* HfZrO4 (Pc): DFT-PBEsol minimum interatomic distance 2.025 angstrom
* AlCo2(11-20) surface (P-3m1, #164), film 7.9 angstroms in thickness: DFT-PBEsol mean nearest-neighbour (NN) spacing 2.374 angstrom, vertical distance between the film's topmost and bottommost nuclei 6.213 angstrom, minimum interatomic distance 2.335 angstrom
* Pt(001) surface (Fm-3m, #225), film 5.9 angstroms in thickness: DFT-PBE (remark: doubtful: it includes the strain energy of another functional's geometry) surface energy γ 1.96 J/m²; vs experiment: Pt (Fm-3m): mean surface energy = 2.28 J/m² (at the melting point)
* AlGaO3 (Cm, #8): DFT (LDA) theoretical largest gap near E_F 2.766 eV, theoretical energy gap between occupied and unoccupied states 2.766 eV; vs experiment: AlGaO3 (alloy, R-3c): band gap = 6.45 eV (film, XPS energy-loss onset)
* SiO2 (C2, #5), N substitutional on O (NO) (site 4 of 5), sublattice concentration 1/16: PBE+D3(BJ) theoretical largest gap near E_F 3.750 eV, theoretical energy gap between occupied and unoccupied states 0.623 eV; vs experiment: undoped SiO2 (phase not stated): band gap = 9.0 eV (indirect)
* zinc-blende GaP (F-43m), (110) surface, 9.6 Å film: DFT (LDA) ionization energy 5.44 eV; vs experiment: ionisation energy = 6.01 eV ((110) face)
* ordered MoS1.5Se0.5 (Pm, #6), 2D slab, number of layers: 1: rev-vdW-DF2 (remark: doubtful) E_vac − E_CBM 4.09 eV
* Co, film, in (0001) orientation,, approximately 8 Å thick, with Cu on the outermost Co sites: DFT-PBEsol work function 5.01 eV